| Formula | Space group | Case | Theory | Remark | Result | measured |
|---|---|---|---|---|---|---|
| Ga2Al2PSb3 | Amm2 | - | r2SCAN+D4 | - | cell volume per atom 26.5 A^3/atom | - |
| Ge1 Na1 Sb1 | P3m1, trigonal | - | MACE-MPA-0 (machine-learned potential) | - | E_f -0.17 eV atom⁻¹ | - |
| ScNbC2 | R-3m | - | PBEsol | - | resistivity ρ at 300 K 20.5 μΩ cm | - |
| Zr2InN MAX phase | - | +1.5% equibiaxial strain in (0001) | PET-OMat-S (machine-learned potential) | - | energy relative to the unstrained structure 5.710 meV per atom; mean in-plane normal stress in the tension-positive convention 3.260 GPa | - |
| Na2 Si1 Te4 Zn1 | I-4, tetragonal | - | PBEsol | - | cell volume per atom 31.8 A^3/atom | - |
| Ca6 S5 Se1 | P-62m, hexagonal | - | PET-OMat-S+D3(BJ) (machine-learned potential) | - | arithmetic mean of the Voigt and Reuss shear moduli 37.81 GPa; E_VRH 93.07 GPa; C11 101.4 GPa; C12 40.00 GPa; C13 24.88 GPa; C33 137.2 GPa | - |
| Al1 Ru1 Ta2 | Immm, orthorhombic | using the Mo2RuAl cell parameters | r2SCAN | - | average nearest-neighbor distance 2.615 Å; average distance from the Ta site to its 14 nearest neighbors 2.843 Å | - |
| In7 Pd5 | I4mm, tetragonal | - | PBEsol | - | electronic DOS in a window of about ±0.4 eV centered on the Fermi energy 0.362 states/eV per atom | - |
| Ag2 La1 Li4 | I4/mmm, tetragonal | - | PBEsol | - | electronic DOS in a window of about ±0.2 eV centered on the Fermi energy 0.618 states/eV per atom; C11 36.21 GPa; C12 45.16 GPa; C13 22.66 GPa; C33 84.59 GPa; C44 11.59 GPa | - |
| Cu1 Mg1 Pd1 Y1 | F-43m, cubic | - | r2SCAN | - | volumetric mass density 6.310 g/cm³; average nearest-neighbor distance 2.893 Å; lattice parameter a 6.680 Å; average distance from the Cu site to its 8 nearest neighbors 2.893 Å | - |
| Cd1 Pt1 Sc1 | I4mm, tetragonal | - | HSE06 | - | theoretical electronic band gap 0.00 eV | - |
| Al1 Nb1 Ti1 | P63/mmc, hexagonal | under +2.4% shear between [11-20] and [1-100] | PBEsol | without LO-TO splitting | ω_max(Γ) 361 cm⁻¹ | - |
| Be1 Cs1 P1 | P-6m2, hexagonal | - | PBEsol | - | cell volume per atom 23.3 A^3/atom | - |
| Cd3 Se2 Te3 Zn2 | R3m, rhombohedral | -1.5% equibiaxial strain in (0001) | HSE06 | - | cell volume per atom 29.6 A^3/atom | - |
| Nb3 Ru2 Ta3 | I4mm, tetragonal | - | PBEsol | - | electronic DOS in a window of about ±0.4 eV centered on the Fermi energy 0.639 states/eV per atom; largest normal-mode wavenumber at the simulation cell's Brillouin-zone center 239.9 cm⁻¹; ΔH_mix relative to Ta3Ru (P4/mmm) and Nb3Ru (P4/mmm) 10.24 meV per atom | - |
| Ba3 Sr3 Zn2 | Immm, orthorhombic | - | PET-MAD-S 1.6 (machine-learned potential) | - | cell volume per atom 44.5 A^3/atom | - |
| Co4 Mg1 Y1 | F-43m, cubic | - | HSE12s | - | theoretical electronic band gap 0.00 eV | - |
| Al1 Cu1 S1 Se1 | Pm, monoclinic | - | r2SCAN | doubtful | direction-averaged hole mass m_h (harmonic mean) 1.043 m_e | - |
| Pd1 Si2 Y1 | R-3m, rhombohedral | - | PBEsol | - | C13 71.44 GPa; C33 152.0 GPa; C44 63.78 GPa; Drude ħω_p (rms average over x, y and z) 4.833 eV; bare in-plane plasma frequency ω_p,ab 4.941 eV; Drude plasma frequency for light polarized along c 4.611 eV | - |
| ScAsS2 | C2/c | - | HSE06 | - | theoretical electronic band gap 0.00 eV | - |
| Al1 Ga3 Mg2 O8 | R-3m, rhombohedral | - | MACE-MPA-0+D3(BJ) (machine-learned potential) | - | cell volume per atom 10.3 A^3/atom | - |
| Ga1 Ir7 | Fm-3m, cubic | - | r2SCAN | - | electron-phonon coupling parameter 0.430; 300 K electron mean free path 7.066 nm | - |
| Mg1 O4 Zn3 | Pmmm, orthorhombic | - | SCAN0 | - | theoretical lowest direct band-gap energy E_dir 4.375 eV | Mg1 O4 Zn3 (alloy, P63mc): band gap 3.83 eV (film, optical absorption) |
| Cu1 Ga1 Te2 | P-4m2, tetragonal | - | mBEEF | - | E_f -0.34 eV atom⁻¹ | Cu1 Ga1 Te2 (I-42d): formation enthalpy -168.2 kJ/mol |